DFT results

Compound & Space group & System & lab value & Functional & Result \\
\hline
WSSe & P-3m1 & - & - & PBE+D3(BJ) & lattice parameter along the a axis 3.214 Å; unit-cell edge length c 24.91 Å; mass density 8.792 g/cc; average nearest-neighbour interatomic distance 2.452 Å; average interlayer distance d 6.226 Å \\
SiGe & P1 & germanium-site arsenic (site 4 of 4), 1-in-16 replacement & - & GGA-PBEsol & lattice parameter along the a axis 3.917 Å; lattice constant b 6.791 Å; unit-cell edge length c 6.833 Å; mean dopant-site bond length (CN = 4) 2.456 Å; lattice volume change on a per-atom basis -0.161 % \\
cobalt monoboride & Pnma & - & a = 5.243, b = 3.037, c = 3.948 Å (diffraction, on the paper's own axes), density 7.32 g/cm³ (theoretical density) & GGA-PBE & lattice parameter along the a axis 5.160 Å; lattice constant b 3.061 Å; unit-cell edge length c 3.917 Å; mass density 7.487 g/cc; average nearest-neighbour interatomic distance 1.961 Å; shortest nearest-neighbor distance 1.842 Å \\
cubic aluminum nitride & F-43m & aluminum-site germanium, 6.25% Ge doping & - & GGA-PBEsol & lattice parameter along the a axis 4.381 Å; mean dopant-site bond length (CN = 4) 1.885 Å; lattice volume change on a per-atom basis 0.222 % \\
In₃PAs₂ & Pmm2 & phosphorus-site sulfur, 1-in-4 replacement & - & r²SCAN & lattice parameter along the a axis 4.282 Å; lattice constant b 12.94 Å; unit-cell edge length c 6.049 Å; mean dopant-site bond length (CN = 4) 2.661 Å; lattice volume change on a per-atom basis 1.478 % \\
zinc blende gallium nitride & F-43m & nitrogen-site carbon, 1-in-16 replacement & - & GGA-PBEsol & lattice parameter along the a axis 4.507 Å; mean dopant-site bond length (CN = 4) 1.950 Å; lattice volume change on a per-atom basis 0.722 % \\
Sc5AlN6 & C2/m & - & - & GGA-PBEsol & lattice parameter along the a axis 13.61 Å; lattice constant b 3.119 Å; unit-cell edge length c 6.226 Å; mass density 4.335 g/cc; average nearest-neighbour interatomic distance 2.174 Å; cell angle beta (conventional cell) 103.2 degrees \\
Sn₂CGe & P-4m2 & tin-site aluminum, 1-in-16 replacement & - & r²SCAN & lattice parameter along the a axis 3.884 Å; unit-cell edge length c 5.699 Å; mean dopant-site bond length (CN = 4) 2.279 Å; lattice volume change on a per-atom basis -1.787 % \\
D022 TaAl3 & I4/mmm & - & a = 3.851, c = 8.558 Å (D0_22) & GGA-PBEsol & lattice parameter along the a axis 3.831 Å; unit-cell edge length c 8.503 Å \\
yttrium tantalate & P2₁ & yttrium-site lanthanum, 1-in-4 replacement & - & GGA-PBEsol & lattice parameter along the a axis 5.171 Å; lattice constant b 5.185 Å; unit-cell edge length c 5.359 Å; mean dopant-site bond length (CN = 7) 2.417 Å; lattice volume change on a per-atom basis 1.630 % \\
Mn₂CoNiP₂ & P2₁/m & - & - & GGA-PBEsol & lattice parameter along the a axis 5.779 Å; lattice constant b 3.410 Å; unit-cell edge length c 6.618 Å; mass density 7.370 g/cc; average nearest-neighbour interatomic distance 2.219 Å; cell angle beta (conventional cell) 90.44 degrees \\
HfZrN₂ & P4/mmm & with -0.8% equibiaxial strain applied parallel to (001) & - & GGA-PBEsol & lattice parameter along the a axis 3.173 Å; unit-cell edge length c 4.540 Å \\
Fe₄PtNi₃ & Cmmm & - & - & GGA-PBE & lattice parameter along the a axis 5.135 Å; lattice constant b 7.302 Å; unit-cell edge length c 5.147 Å \\
Mn₂NiAuSb₂ & R3m & - & - & GGA-PBEsol & lattice parameter along the a axis 4.281 Å; unit-cell edge length c 21.33 Å; mass density 8.961 g/cc; average nearest-neighbour interatomic distance 2.550 Å; shortest nearest-neighbor distance 2.474 Å \\
L12 MnNi₃ & Pm-3m & manganese-site iron, 1-in-8 replacement & - & GGA-PBE & lattice parameter along the a axis 3.566 Å; mean dopant-site bond length (CN = 12) 2.505 Å; lattice volume change on a per-atom basis -0.024 % \\
OsRuAs₄ & P2/m & - & - & GGA-PBE & lattice parameter along the a axis 5.478 Å; lattice constant b 3.030 Å; unit-cell edge length c 6.246 Å \\
Ga2AlAs3 & Imm2 & - & - & GGA-PBE & lattice parameter along the a axis 4.071 Å; lattice constant b 12.21 Å; unit-cell edge length c 5.755 Å \\
Ga₅AlN₆ & P3m1 & nitrogen-site silicon (site 6 of 6), 16.7% Si doping & - & GGA-PBEsol & lattice parameter along the a axis 3.206 Å; unit-cell edge length c 16.70 Å; mean dopant-site bond length (CN = 4) 2.370 Å; lattice volume change on a per-atom basis 10.49 % \\
La₂Zn₁₇ & R-3m & lanthanum-site zirconium, 1-in-4 replacement & - & r²SCAN & lattice parameter along the a axis 8.941 Å; unit-cell edge length c 13.05 Å; mean dopant-site bond length (CN = 19) 3.239 Å; lattice volume change on a per-atom basis -2.614 % \\
carbon & - & substitutional boron atom in a sheet, 1-in-32 replacement & - & GGA-PBEsol & lattice parameter along the a axis 2.472 Å; distance between the outermost atomic planes 0.000 Å; mean dopant-site bond length (CN = 3) 1.491 Å; areal strain based on area per atom 1.063 % \\
Ge₂SiN₄ & Cc & - & - & GGA-PBE & lattice parameter along the a axis 6.788 Å; lattice constant b 9.527 Å; unit-cell edge length c 5.835 Å; mass density 4.955 g/cc; average nearest-neighbour interatomic distance 1.794 Å; cell angle beta (conventional cell) 125.4 degrees \\
HfVS₄ & C2/m & - & - & PBE+D3(BJ) & lattice parameter along the a axis 12.69 Å; lattice constant b 3.413 Å; unit-cell edge length c 5.926 Å; mass density 5.205 g/cc; average nearest-neighbour interatomic distance 2.413 Å; cell angle beta (conventional cell) 117.3 degrees \\
TaTi₃N₄ & P-3m1 & - & - & GGA-PBE & lattice parameter along the a axis 2.934 Å; unit-cell edge length c 10.93 Å \\
WMo₃C₄ & Imm2 & - & - & GGA-PBEsol & lattice parameter along the a axis 2.893 Å; lattice constant b 11.24 Å; unit-cell edge length c 5.013 Å; mass density 10.59 g/cc; average nearest-neighbour interatomic distance 2.181 Å; shortest nearest-neighbor distance 2.178 Å \\
Sc₃Al₂N₅ & C2/m & - & - & GGA-PBEsol & lattice parameter along the a axis 10.09 Å; lattice constant b 3.048 Å; unit-cell edge length c 7.494 Å \\
LiAuSn2 & P-3m1 & - & - & GGA-PBEsol & lattice parameter along the a axis 4.343 Å; unit-cell edge length c 5.328 Å; mass density 8.419 g/cc; average nearest-neighbour interatomic distance 2.722 Å; shortest nearest-neighbor distance 2.664 Å \\
Mg3Cd5Se2Te6 & Cm & Sb substituting for Te (site 6 of 6), 1 in 18 & - & LDA & lattice parameter along the a axis 7.676 Å; lattice constant b 4.433 Å; unit-cell edge length c 29.26 Å; mean dopant-site bond length (CN = 4) 2.712 Å; lattice volume change on a per-atom basis -0.184 % \\
Sb₄S₄BrI₃ & Pm & sulfur-site chlorine (site 3 of 4), 1-in-8 replacement & - & PBE+D3(BJ) & lattice parameter along the a axis 8.377 Å; lattice constant b 4.045 Å; unit-cell edge length c 10.04 Å; mean dopant-site bond length (CN = 3) 2.855 Å; lattice volume change on a per-atom basis 0.561 % \\
TiSi₂O₆ & C2 & oxygen-site fluorine (site 3 of 3), 1-in-24 replacement & - & GGA-PBE & lattice parameter along the a axis 9.589 Å; lattice constant b 5.082 Å; unit-cell edge length c 5.899 Å; mean dopant-site bond length (CN = 2) 1.998 Å; lattice volume change on a per-atom basis 4.170 % \\
Zr2CoP & P21/m & - & - & GGA-PBE & lattice parameter along the a axis 5.261 Å; lattice constant b 3.643 Å; unit-cell edge length c 7.428 Å; mass density 6.773 g/cc; average nearest-neighbour interatomic distance 2.487 Å; cell angle beta (conventional cell) 110.3 degrees \\
ThNi₂Ge₂ & I4/mmm & germanium-site antimony, 5.56% Sb-doped, at a (001) biaxial strain of +0.75% (ordered structure's axes) & - & GGA-PBEsol & lattice parameter along the a axis 4.165 Å; unit-cell edge length c 9.602 Å; mean dopant-site bond length (CN = 5) 2.569 Å; lattice volume change on a per-atom basis 0.749 % \\
InGaAl₈As₁₀ & P1 & - & - & GGA-PBE & lattice parameter along the a axis 4.094 Å; lattice constant b 10.81 Å; unit-cell edge length c 11.54 Å \\